Relaxed structures from a DFT study of Gd on C's site in Si2CN4 (Aea2)

They can include metastable forms and reference structures, such as a clean host or a free molecule. Learned potentials proposed many of the starting structures, and made any amorphous part.

A periodic cell (C11GdN48Si24, charge -1), relaxed in r2SCAN with forces of up to 0.24 eV/Å left:
84
Lattice="10.9346 0 0 5.4673 -6.963 -7.2743 5.4673 6.963 -7.2743" pbc="T T T"
C 16.425 -0.022 -14.33
Gd 10.816 0.127 -12.658
N 13.151 1.128 -11.989
N 19.471 -1.191 -11.926
N 14.09 -1.099 -11.858
C 13.67 0.021 -11.948
C 19.093 -0.039 -11.872
N 18.885 1.147 -11.784
Si 7.654 -4.113 -9.69
Si 13.176 -4.14 -9.72
Si 10.428 -2.886 -9.726
Si 15.876 -2.809 -9.717
Si 16.916 2.849 -9.691
Si 11.44 2.856 -9.738
Si 14.2 4.122 -9.694
Si 8.704 4.161 -9.709
N 10.837 -1.221 -9.587
C 10.938 -0.017 -9.571
N 11.033 1.19 -9.624
N 16.176 -1.158 -9.546
C 16.378 0.027 -9.518
N 16.572 1.213 -9.453
N 17.113 -3.686 -8.95
N 8.915 -3.167 -8.966
N 14.365 -3.162 -8.959
N 7.504 3.188 -8.962
N 12.953 3.151 -8.973
N 10.219 3.774 -8.957
N 11.654 -3.809 -8.949
N 15.702 3.79 -8.94
Si 11.488 -4.164 -7.275
Si 5.875 -4.069 -7.25
Si 8.74 -2.816 -7.291
Si 14.173 -2.779 -7.286
Si 7.689 2.777 -7.297
Si 13.127 2.793 -7.296
Si 10.395 4.128 -7.285
N 8.386 1.231 -7.165
Si 15.97 4.126 -7.212
N 13.434 -1.251 -7.131
C 8.39 0.026 -7.118
C 13.467 -0.045 -7.117
N 13.459 1.157 -7.056
N 11.074 -5.785 -7.003
N 8.437 -1.175 -7.026
N 10.845 5.741 -7.04
N 5.166 -5.46 -6.87
N 7.487 -3.712 -6.554
N 15.728 -2.781 -6.568
N 6.137 2.83 -6.581
N 14.362 3.703 -6.553
N 5.646 5.491 -6.618
N 13.014 -3.848 -6.528
N 10.259 -3.196 -6.537
N 11.603 3.143 -6.541
N 8.863 3.83 -6.544
Si 13.121 -4.159 -4.851
Si 7.6 -4.108 -4.907
Si 10.378 -2.845 -4.856
Si 4.883 -2.708 -4.866
Si 6.056 2.764 -4.877
Si 11.481 2.796 -4.856
Si 14.246 4.075 -4.901
Si 8.767 4.176 -4.874
N 10.657 -1.202 -4.574
C 10.919 -0.024 -4.607
N 11.179 1.153 -4.589
C 5.498 0.016 -4.397
N 5.887 1.154 -4.374
N 5.116 -1.125 -4.321
N 11.613 -3.781 -4.108
N 6.118 -3.694 -4.126
N 8.883 -3.281 -4.098
N 3.403 -3.208 -4.107
N 12.981 3.208 -4.106
N 7.52 3.29 -4.105
N 4.782 3.662 -4.104
N 10.254 3.75 -4.117
C 8.222 -0.006 -2.267
N 8.12 1.196 -2.266
N 2.868 -1.177 -2.184
N 8.29 -1.213 -2.25
C 2.702 0.018 -2.2
N 2.56 1.215 -2.179

A periodic cell (C11GdN48Si24, charge +1), relaxed in r2SCAN with forces of up to 0.22 eV/Å left:
84
Lattice="10.9346 0 0 5.4673 -6.963 -7.2743 5.4673 6.963 -7.2743" pbc="T T T"
C 16.376 0.038 -14.283
N 18.987 1.231 -11.91
N 13.854 -1.23 -11.829
C 13.684 -0.04 -11.78
C 19.109 0.037 -11.834
N 19.218 -1.156 -11.69
N 13.528 1.152 -11.656
Si 7.669 -4.146 -9.684
Si 13.05 -4.073 -9.659
Si 8.754 4.083 -9.67
Si 14.258 4.219 -9.674
Si 15.896 -2.898 -9.635
Si 10.327 -2.734 -9.633
Si 16.926 2.794 -9.632
Si 11.521 2.86 -9.63
N 16.337 -1.256 -9.373
N 10.601 -1.092 -9.355
C 16.397 -0.043 -9.392
N 16.453 1.174 -9.362
C 10.917 0.072 -9.348
N 11.229 1.237 -9.27
N 17.04 -4.049 -8.933
N 11.57 -3.67 -8.897
N 8.814 -3.167 -8.887
N 14.349 -3.216 -8.914
N 7.537 3.122 -8.911
N 13.036 3.32 -8.896
N 10.274 3.828 -8.917
N 15.834 4.003 -8.923
N 16.415 -6.304 -7.427
Si 5.916 -4.621 -7.235
Si 11.419 -4.088 -7.239
Si 8.591 -2.886 -7.197
Si 14.235 -2.832 -7.23
Si 7.634 2.814 -7.208
Si 13.247 2.911 -7.227
Si 10.418 4.164 -7.231
Si 15.955 4.554 -7.163
N 5.536 6.182 -7.097
N 11.084 -5.731 -7.008
N 14.036 -1.139 -7.008
C 13.838 0.06 -7.034
N 13.649 1.261 -7.012
N 10.726 5.807 -6.969
N 8.15 -1.265 -6.888
C 8.006 -0.06 -6.939
N 7.848 1.142 -6.925
N 7.463 -4.024 -6.496
N 12.919 -3.679 -6.483
N 15.701 -3.434 -6.498
N 10.163 -3.173 -6.488
N 11.684 3.225 -6.509
N 6.159 3.379 -6.477
N 8.924 3.717 -6.48
N 14.401 3.981 -6.489
Si 4.967 -2.873 -4.87
Si 11.488 2.857 -4.853
Si 7.664 -4.223 -4.79
Si 13.129 -4.112 -4.83
Si 10.377 -2.863 -4.829
Si 5.942 2.867 -4.841
Si 8.729 4.106 -4.81
Si 14.192 4.226 -4.797
N 5.337 -1.206 -4.731
C 5.434 0.004 -4.734
C 10.961 -0.014 -4.742
N 5.521 1.214 -4.691
N 11.138 1.174 -4.667
N 10.821 -1.211 -4.548
N 3.435 -3.164 -4.075
N 8.872 -3.172 -4.063
N 7.479 3.162 -4.068
N 12.982 3.19 -4.078
N 10.244 3.727 -4.05
N 6.167 -3.797 -4.039
N 11.611 -3.791 -4.047
N 4.755 3.839 -4.031
N 2.723 1.166 -2.299
N 8.71 -1.017 -2.232
C 2.876 -0.023 -2.24
C 8.171 0.088 -2.185
N 2.747 -1.238 -2.134
N 7.742 1.198 -2.108
Gd 11.169 -0.467 -1.996

A periodic cell (C11GdN48Si24, charge +3), relaxed in r2SCAN with forces of up to 0.46 eV/Å left:
84
Lattice="10.9346 0 0 5.4673 -6.963 -7.2743 5.4673 6.963 -7.2743" pbc="T T T"
C 16.425 -0.002 -14.289
N 10.873 -0.034 -14.145
C 19.074 0.027 -11.978
N 19.165 1.249 -11.981
N 13.957 -1.223 -11.899
N 19.347 -1.145 -11.897
C 13.635 -0.078 -11.903
Gd 10.705 0.603 -11.891
N 13.145 1.054 -11.833
Si 16.956 2.739 -9.771
Si 14.178 4.149 -9.758
Si 7.682 -4.176 -9.735
Si 13.152 -4.154 -9.711
Si 15.885 -2.862 -9.749
Si 10.395 -2.848 -9.697
Si 11.431 2.877 -9.677
Si 8.69 4.168 -9.717
N 16.358 -1.257 -9.522
N 10.793 -1.184 -9.464
C 16.433 -0.057 -9.524
N 16.512 1.149 -9.479
N 11.013 1.219 -9.407
C 10.92 0.006 -9.32
N 17.086 -3.853 -9
N 11.616 -3.809 -8.986
N 8.87 -3.161 -8.985
N 14.358 -3.145 -8.994
N 7.519 3.103 -9.001
N 12.958 3.201 -8.985
N 15.709 3.724 -9.006
N 10.221 3.844 -8.976
Si 15.779 3.729 -7.353
Si 5.996 -4.153 -7.338
Si 11.467 -4.156 -7.305
Si 8.713 -2.852 -7.298
Si 14.213 -2.781 -7.326
Si 7.694 2.761 -7.324
Si 13.08 2.816 -7.315
Si 10.383 4.169 -7.288
C 13.751 0.044 -7.07
N 13.581 1.241 -7.057
N 11.191 -5.783 -6.973
N 8.302 -1.249 -6.981
N 13.942 -1.142 -7.034
C 8.132 -0.057 -7.019
N 7.957 1.138 -7
N 10.739 5.776 -6.968
N 5.607 -5.78 -6.734
N 7.506 -3.875 -6.558
N 12.975 -3.72 -6.574
N 10.23 -3.204 -6.564
N 15.712 -3.216 -6.56
N 11.595 3.163 -6.561
N 8.872 3.749 -6.562
N 14.32 3.826 -6.557
N 6.169 3.187 -6.531
Si 7.639 -4.205 -4.881
Si 13.134 -4.065 -4.915
Si 10.378 -2.853 -4.891
Si 4.929 -2.791 -4.891
Si 11.476 2.749 -4.89
Si 8.764 4.057 -4.885
Si 14.19 4.131 -4.858
Si 5.996 2.808 -4.832
N 5.426 -1.21 -4.602
N 10.687 -1.241 -4.558
C 10.944 -0.063 -4.625
C 5.488 -0.003 -4.629
N 11.207 1.113 -4.641
N 5.55 1.202 -4.603
N 11.617 -3.83 -4.158
N 6.064 -3.918 -4.14
N 8.869 -3.288 -4.132
N 3.414 -3.137 -4.131
N 7.507 3.178 -4.116
N 12.983 3.181 -4.136
N 10.253 3.694 -4.134
N 4.797 3.863 -4.135
N 8.403 -1.192 -2.247
C 2.704 -0.012 -2.2
C 8.247 0.005 -2.234
N 2.66 1.191 -2.197
N 8.088 1.197 -2.164
N 2.755 -1.216 -2.139

A periodic cell (C11GdN48Si24, charge +3, atomic moments summing to 1.4 μB), relaxed in r2SCAN with forces of up to 0.81 eV/Å left:
84
Lattice="10.9346 0 0 5.4673 -6.963 -7.2743 5.4673 6.963 -7.2743" pbc="T T T"
C 16.431 0.002 -14.296
N 10.931 -0.114 -14.14
C 19.059 0.018 -11.971
N 19.162 1.241 -11.966
N 13.989 -1.208 -11.868
N 19.326 -1.156 -11.896
C 13.636 -0.074 -11.911
Gd 10.702 0.596 -11.949
N 13.116 1.049 -11.875
Si 16.962 2.732 -9.767
Si 7.68 -4.172 -9.717
Si 13.153 -4.155 -9.712
Si 10.391 -2.851 -9.699
Si 15.895 -2.879 -9.735
Si 11.427 2.896 -9.68
Si 14.18 4.139 -9.748
Si 8.688 4.18 -9.718
N 16.37 -1.269 -9.523
N 10.804 -1.167 -9.534
C 16.45 -0.07 -9.515
N 16.537 1.137 -9.463
C 10.911 0.019 -9.351
N 10.975 1.233 -9.449
N 17.081 -3.881 -8.978
N 11.622 -3.79 -8.978
N 14.366 -3.165 -8.987
N 8.868 -3.145 -8.978
N 7.521 3.117 -8.993
N 12.95 3.198 -8.981
N 15.712 3.715 -9
N 10.222 3.857 -8.972
Si 5.99 -4.192 -7.307
Si 11.474 -4.147 -7.298
Si 8.715 -2.832 -7.288
Si 14.223 -2.788 -7.321
Si 7.694 2.78 -7.314
Si 13.074 2.81 -7.312
Si 15.779 3.742 -7.347
Si 10.381 4.174 -7.281
C 13.731 0.033 -7.077
N 13.568 1.232 -7.074
N 11.183 -5.777 -6.985
N 8.337 -1.218 -6.988
N 13.912 -1.153 -7.035
C 8.153 -0.03 -7.015
N 7.971 1.164 -6.984
N 10.762 5.777 -6.969
N 5.488 -5.804 -6.926
N 7.514 -3.847 -6.55
N 12.985 -3.727 -6.568
N 10.237 -3.195 -6.562
N 15.73 -3.178 -6.555
N 11.585 3.152 -6.559
N 6.165 3.192 -6.528
N 8.869 3.772 -6.549
N 14.319 3.811 -6.549
Si 7.642 -4.197 -4.883
Si 13.133 -4.069 -4.91
Si 10.38 -2.862 -4.886
Si 4.924 -2.764 -4.893
Si 11.473 2.744 -4.882
Si 8.768 4.069 -4.869
Si 14.181 4.118 -4.851
Si 5.996 2.81 -4.832
N 5.438 -1.205 -4.556
C 10.95 -0.073 -4.619
C 5.5 0.002 -4.604
N 11.212 1.102 -4.646
N 5.563 1.207 -4.595
N 10.696 -1.251 -4.54
N 11.614 -3.845 -4.156
N 6.05 -3.915 -4.15
N 8.872 -3.297 -4.12
N 3.412 -3.131 -4.132
N 7.5 3.193 -4.114
N 12.976 3.175 -4.123
N 10.253 3.686 -4.124
N 4.791 3.851 -4.132
N 8.402 -1.203 -2.235
C 2.72 -0.002 -2.194
C 8.232 -0.007 -2.237
N 2.691 1.202 -2.192
N 8.056 1.184 -2.187
N 2.756 -1.206 -2.134

A periodic cell (C11GdN48Si24, atomic moments summing to 0.7 μB), relaxed in r2SCAN with forces of up to 0.13 eV/Å left:
84
Lattice="10.9346 0 0 5.4673 -6.963 -7.2743 5.4673 6.963 -7.2743" pbc="T T T"
C 16.418 -0.01 -14.324
Gd 10.859 0.062 -12.545
N 13.167 1.111 -11.969
N 19.524 -1.141 -11.918
C 13.685 0.002 -11.925
C 19.083 -0.005 -11.879
N 14.056 -1.134 -11.835
N 18.839 1.17 -11.803
Si 7.67 -4.13 -9.704
Si 13.17 -4.137 -9.716
Si 10.423 -2.862 -9.718
Si 15.888 -2.82 -9.716
Si 16.902 2.845 -9.699
Si 11.443 2.857 -9.724
Si 14.187 4.135 -9.711
Si 8.699 4.15 -9.706
N 11.018 1.201 -9.578
N 10.854 -1.21 -9.548
N 16.282 -1.185 -9.528
C 10.938 -0.005 -9.519
C 16.392 0.016 -9.519
N 16.5 1.216 -9.47
N 11.644 -3.804 -8.958
N 17.1 -3.767 -8.963
N 8.904 -3.157 -8.973
N 14.365 -3.148 -8.964
N 7.496 3.169 -8.962
N 12.96 3.158 -8.973
N 10.221 3.787 -8.959
N 15.699 3.819 -8.958
Si 11.472 -4.155 -7.282
Si 5.905 -4.118 -7.276
Si 8.724 -2.822 -7.293
Si 14.179 -2.782 -7.289
Si 7.674 2.797 -7.288
Si 13.144 2.823 -7.293
Si 10.403 4.139 -7.286
Si 15.945 4.186 -7.26
N 13.589 -1.208 -7.071
C 8.286 0.006 -7.073
C 13.572 -0.003 -7.077
N 8.228 1.21 -7.077
N 11.068 -5.773 -7
N 8.369 -1.195 -7.018
N 13.529 1.201 -7.031
N 10.836 5.753 -7.025
N 5.168 -5.538 -6.834
N 5.65 5.63 -6.771
N 7.49 -3.773 -6.565
N 15.73 -2.927 -6.555
N 6.129 2.983 -6.56
N 14.36 3.787 -6.559
N 12.996 -3.818 -6.537
N 10.247 -3.18 -6.546
N 11.614 3.153 -6.545
N 8.874 3.818 -6.543
Si 7.612 -4.128 -4.902
Si 13.101 -4.125 -4.858
Si 10.368 -2.828 -4.866
Si 4.895 -2.745 -4.858
Si 6.036 2.786 -4.868
Si 11.49 2.796 -4.865
Si 8.774 4.145 -4.868
Si 14.233 4.115 -4.894
N 10.63 -1.185 -4.583
C 10.919 -0.015 -4.615
N 11.206 1.155 -4.594
C 5.48 0.014 -4.462
N 5.177 -1.15 -4.403
N 5.787 1.177 -4.432
N 11.602 -3.759 -4.109
N 6.116 -3.746 -4.129
N 8.875 -3.271 -4.109
N 3.404 -3.209 -4.107
N 12.986 3.23 -4.11
N 7.518 3.264 -4.107
N 10.262 3.742 -4.114
N 4.799 3.751 -4.121
N 8.275 -1.207 -2.252
C 8.205 -0.001 -2.266
N 8.108 1.201 -2.251
N 2.861 -1.188 -2.194
C 2.724 0.01 -2.218
N 2.611 1.211 -2.204

A periodic cell (C11GdN48Si24, charge +2, atomic moments summing to 0.6 μB), relaxed in r2SCAN with forces of up to 0.23 eV/Å left:
84
Lattice="10.9346 0 0 5.4673 -6.963 -7.2743 5.4673 6.963 -7.2743" pbc="T T T"
C 16.378 0.035 -14.282
N 18.989 1.236 -11.917
N 13.853 -1.232 -11.843
C 13.687 -0.042 -11.784
C 19.099 0.041 -11.831
N 19.202 -1.153 -11.685
N 13.527 1.15 -11.659
Si 7.667 -4.148 -9.684
Si 13.059 -4.064 -9.66
Si 8.753 4.066 -9.664
Si 14.245 4.215 -9.684
Si 15.888 -2.882 -9.641
Si 10.334 -2.731 -9.633
Si 16.931 2.771 -9.641
Si 11.517 2.855 -9.63
N 16.348 -1.257 -9.37
C 16.392 -0.044 -9.39
N 16.431 1.173 -9.359
N 10.599 -1.092 -9.344
C 10.918 0.071 -9.338
N 11.233 1.236 -9.261
N 17.035 -4.034 -8.926
N 11.575 -3.679 -8.904
N 8.821 -3.183 -8.893
N 14.349 -3.2 -8.911
N 7.535 3.101 -8.912
N 13.033 3.323 -8.896
N 10.273 3.828 -8.918
N 15.833 3.995 -8.929
N 16.527 -6.39 -7.47
Si 5.932 -4.507 -7.227
Si 11.424 -4.095 -7.245
Si 8.602 -2.883 -7.207
Si 14.22 -2.806 -7.233
Si 7.649 2.798 -7.21
Si 13.243 2.917 -7.228
Si 10.419 4.165 -7.232
Si 15.943 4.485 -7.182
N 11.101 -5.737 -7.009
N 14.047 -1.119 -7.006
C 13.853 0.081 -7.027
N 13.672 1.282 -6.998
N 10.713 5.806 -6.968
N 5.4 6.254 -7.042
N 8.14 -1.275 -6.891
C 7.993 -0.071 -6.937
N 7.828 1.131 -6.916
N 7.467 -4.027 -6.495
N 12.918 -3.666 -6.485
N 15.691 -3.418 -6.492
N 10.164 -3.181 -6.496
N 11.688 3.228 -6.507
N 6.175 3.402 -6.477
N 8.929 3.706 -6.48
N 14.403 4.01 -6.496
Si 4.961 -2.857 -4.852
Si 11.493 2.861 -4.853
Si 7.663 -4.228 -4.779
Si 13.13 -4.106 -4.834
Si 10.378 -2.872 -4.84
C 10.957 -0.013 -4.759
Si 5.946 2.873 -4.832
Si 8.733 4.103 -4.812
Si 14.192 4.239 -4.789
N 5.333 -1.195 -4.729
C 5.431 0.015 -4.739
N 5.519 1.225 -4.703
N 11.135 1.172 -4.656
N 10.821 -1.213 -4.559
N 3.43 -3.157 -4.071
N 8.872 -3.169 -4.069
N 7.482 3.16 -4.068
N 12.992 3.181 -4.078
N 10.248 3.728 -4.051
N 6.164 -3.795 -4.041
N 11.612 -3.786 -4.046
N 4.761 3.852 -4.036
N 2.653 1.14 -2.265
N 8.75 -1.017 -2.227
C 2.849 -0.042 -2.209
C 8.201 0.089 -2.185
N 2.705 -1.261 -2.102
Gd 11.188 -0.569 -2.087
N 7.799 1.205 -2.094

A periodic cell (C11GdN48Si24, charge +3), relaxed in r2SCAN with forces of up to 0.17 eV/Å left:
84
Lattice="10.9346 0 0 5.4673 -6.963 -7.2743 5.4673 6.963 -7.2743" pbc="T T T"
C 16.431 -0.046 -14.311
N 10.979 0.059 -13.902
N 13.764 -1.19 -11.914
C 13.682 0.012 -11.892
N 18.95 1.219 -11.85
C 19.091 0.023 -11.825
N 13.603 1.213 -11.816
N 19.229 -1.175 -11.745
Si 7.649 -4.177 -9.712
Si 13.123 -4.06 -9.701
Si 10.379 -2.835 -9.677
Si 15.838 -2.708 -9.716
Si 11.488 2.756 -9.684
Si 16.918 2.855 -9.703
Si 8.774 4.085 -9.69
Si 14.179 4.14 -9.71
N 16.373 -1.162 -9.361
C 10.952 -0.051 -9.392
C 16.416 0.049 -9.421
N 11.226 1.122 -9.397
N 16.466 1.253 -9.414
N 10.684 -1.226 -9.313
N 16.994 -3.858 -8.979
N 11.605 -3.83 -8.956
N 15.725 3.906 -8.96
N 8.862 -3.281 -8.939
N 14.336 -3.089 -8.945
N 7.492 3.217 -8.944
N 12.988 3.212 -8.928
N 10.257 3.706 -8.936
N 16.186 6.119 -7.37
Si 11.463 -4.184 -7.272
Si 5.988 -4.053 -7.253
Si 8.72 -2.841 -7.278
Si 14.165 -2.759 -7.252
Si 7.653 2.809 -7.273
Si 10.41 4.101 -7.269
Si 15.844 4.169 -7.27
Si 13.157 2.848 -7.249
C 8.101 -0.035 -7.064
N 11.135 -5.814 -7.007
N 8.305 -1.227 -7.038
C 13.762 0.064 -6.983
N 7.884 1.154 -7.033
N 13.653 1.266 -6.961
N 10.804 5.722 -7.026
N 13.883 -1.136 -6.93
N 7.496 -3.836 -6.523
N 12.967 -3.76 -6.527
N 10.227 -3.217 -6.537
N 15.681 -3.205 -6.497
N 11.62 3.121 -6.505
N 6.155 3.302 -6.512
N 8.895 3.737 -6.525
N 14.334 3.923 -6.518
Si 10.383 -2.841 -4.884
Si 8.712 4.162 -4.871
Si 7.668 -4.167 -4.826
Si 13.13 -4.121 -4.849
Si 4.951 -2.811 -4.811
Si 5.976 2.846 -4.841
Si 11.447 2.848 -4.832
Si 14.181 4.199 -4.809
N 10.755 -1.154 -4.71
C 5.488 0.009 -4.664
N 5.597 1.212 -4.652
N 5.388 -1.195 -4.613
C 10.882 0.032 -4.648
N 10.979 1.227 -4.341
N 6.151 -3.823 -4.086
N 11.616 -3.729 -4.094
N 3.42 -3.155 -4.094
N 8.869 -3.129 -4.109
N 12.982 3.145 -4.1
N 7.505 3.184 -4.101
N 4.765 3.812 -4.086
N 10.237 3.842 -4.101
N 8.389 -1.122 -2.196
C 2.693 -0.049 -2.16
C 8.147 0.054 -2.212
N 3.058 -1.178 -2.133
N 2.156 1.071 -2.113
N 8.269 1.279 -2.126
Gd 10.702 0.699 -1.881

A periodic cell (C11GdN48Si24, charge +3, atomic moments summing to 1.2 μB), relaxed in r2SCAN with forces of up to 0.25 eV/Å left:
84
Lattice="10.9346 0 0 5.4673 -6.963 -7.2743 5.4673 6.963 -7.2743" pbc="T T T"
C 16.437 -0.057 -14.323
N 11.533 -0.275 -14.216
N 13.795 -1.163 -11.868
C 13.679 0.036 -11.896
N 13.569 1.236 -11.869
N 18.964 1.221 -11.851
N 19.2 -1.179 -11.771
C 19.081 0.022 -11.838
Si 7.656 -4.16 -9.709
Si 13.122 -4.055 -9.699
Si 10.387 -2.819 -9.694
Si 15.827 -2.71 -9.725
Si 11.461 2.775 -9.705
Si 16.92 2.833 -9.721
Si 8.746 4.099 -9.681
Si 14.173 4.142 -9.714
N 16.528 1.222 -9.461
C 10.949 -0.036 -9.41
C 16.433 0.027 -9.436
N 11.237 1.134 -9.422
N 10.673 -1.208 -9.329
N 16.35 -1.177 -9.34
N 11.602 -3.817 -8.954
N 17.009 -3.816 -9
N 15.686 3.792 -8.963
N 8.881 -3.273 -8.944
N 14.339 -3.1 -8.936
N 7.47 3.23 -8.937
N 12.937 3.269 -8.932
N 10.231 3.708 -8.934
N 16.291 5.836 -7.366
Si 11.461 -4.192 -7.273
Si 5.959 -3.917 -7.257
Si 8.733 -2.825 -7.287
Si 14.126 -2.728 -7.256
Si 7.653 2.806 -7.273
Si 13.117 2.851 -7.265
Si 15.817 4.031 -7.281
Si 10.387 4.099 -7.263
C 8.178 -0.014 -7.074
N 11.125 -5.823 -7.03
N 8.361 -1.206 -7.048
N 13.683 -1.135 -6.974
C 13.667 0.07 -7.034
N 7.991 1.177 -7.038
N 13.656 1.276 -7.022
N 10.831 5.707 -7.028
N 7.48 -3.767 -6.527
N 12.975 -3.784 -6.536
N 10.227 -3.224 -6.536
N 15.67 -3.036 -6.497
N 11.583 3.086 -6.503
N 6.133 3.194 -6.506
N 8.858 3.784 -6.525
N 14.307 3.896 -6.518
Si 13.125 -4.121 -4.855
Si 10.376 -2.832 -4.883
Si 8.708 4.186 -4.863
Si 7.645 -4.134 -4.841
Si 4.921 -2.761 -4.79
Si 5.976 2.838 -4.816
Si 11.43 2.822 -4.82
Si 14.162 4.19 -4.815
N 10.746 -1.147 -4.699
C 10.871 0.032 -4.575
N 5.36 -1.172 -4.46
C 5.472 0.027 -4.533
N 5.595 1.226 -4.521
N 10.969 1.222 -4.237
N 6.121 -3.804 -4.109
N 11.61 -3.727 -4.103
N 3.391 -3.134 -4.09
N 8.854 -3.113 -4.116
N 12.973 3.13 -4.103
N 7.506 3.2 -4.099
N 4.759 3.833 -4.106
N 10.232 3.839 -4.106
N 8.513 -1.101 -2.184
C 8.204 0.063 -2.21
N 3.01 -1.169 -2.108
C 2.659 -0.035 -2.144
N 2.136 1.09 -2.095
N 8.263 1.289 -2.114
Gd 10.709 0.75 -1.758

A periodic cell (C11GdN48Si24, charge -1), relaxed in r2SCAN with forces of up to 0.44 eV/Å left:
84
Lattice="10.9346 0 0 5.4673 -6.963 -7.2743 5.4673 6.963 -7.2743" pbc="T T T"
C 16.371 0.02 -14.309
N 13.747 -1.137 -11.965
C 19.138 0 -11.895
N 18.997 1.198 -11.888
N 19.266 -1.197 -11.822
C 13.632 0.027 -11.534
N 13.44 1.178 -11.291
Si 10.416 -2.8 -9.755
Si 14.112 4.033 -9.758
Si 13.098 -4.211 -9.714
Si 7.681 -4.052 -9.695
Si 15.843 -2.884 -9.667
N 10.968 -1.201 -9.665
Si 11.384 2.815 -9.718
Si 16.856 2.783 -9.69
Si 8.657 4.151 -9.687
C 10.932 0.004 -9.57
N 16.184 -1.248 -9.411
C 16.404 -0.06 -9.443
N 16.636 1.121 -9.423
N 10.906 1.204 -9.432
N 11.585 -3.809 -8.964
N 14.323 -3.255 -8.954
N 8.888 -3.059 -8.965
N 15.605 3.693 -8.971
N 17.098 -3.823 -8.912
N 12.879 3.137 -8.937
N 7.433 3.21 -8.936
N 10.168 3.802 -8.939
N 9.112 -0.811 -7.389
Si 11.429 -4.116 -7.281
Si 14.177 -2.859 -7.285
Si 8.816 -2.49 -7.306
Si 13.066 2.797 -7.27
Si 7.58 2.865 -7.253
Si 10.337 4.156 -7.268
Si 15.813 4.253 -7.305
Si 6.23 -3.844 -7.158
C 8.579 0.244 -7.155
N 13.799 -1.216 -7.097
C 13.594 -0.029 -7.061
N 5.359 5.8 -7.115
N 11.063 -5.752 -6.987
N 13.386 1.158 -6.969
N 10.698 5.793 -7.021
N 8.098 1.314 -6.873
Gd 7.246 6.557 -6.908
N 12.941 -3.789 -6.524
N 10.223 -3.164 -6.536
N 15.657 -3.224 -6.51
N 6.055 3.12 -6.544
N 11.527 3.161 -6.515
N 14.274 3.775 -6.543
N 8.768 3.94 -6.534
N 7.434 -2.843 -6.44
N 6.865 -5.207 -6.348
Si 7.503 -4.185 -5.032
Si 5.954 2.796 -4.876
Si 14.16 4.145 -4.884
Si 13.08 -4.157 -4.848
Si 10.32 -2.88 -4.84
Si 4.848 -2.806 -4.842
Si 11.415 2.784 -4.837
Si 8.683 4.177 -4.808
N 5.072 -1.152 -4.595
C 5.388 0.008 -4.59
C 10.881 -0.045 -4.575
N 10.7 -1.236 -4.542
N 5.675 1.175 -4.505
N 11.072 1.152 -4.545
N 11.559 -3.845 -4.101
N 6.077 -3.712 -4.08
N 8.825 -3.311 -4.146
N 3.319 -3.144 -4.083
N 7.464 3.194 -4.102
N 12.925 3.2 -4.1
N 4.721 3.732 -4.124
N 10.197 3.759 -4.084
N 8.237 -1.279 -2.294
C 8.121 -0.082 -2.268
N 2.693 1.249 -2.252
C 2.776 0.051 -2.244
N 7.984 1.122 -2.205
N 2.802 -1.154 -2.015
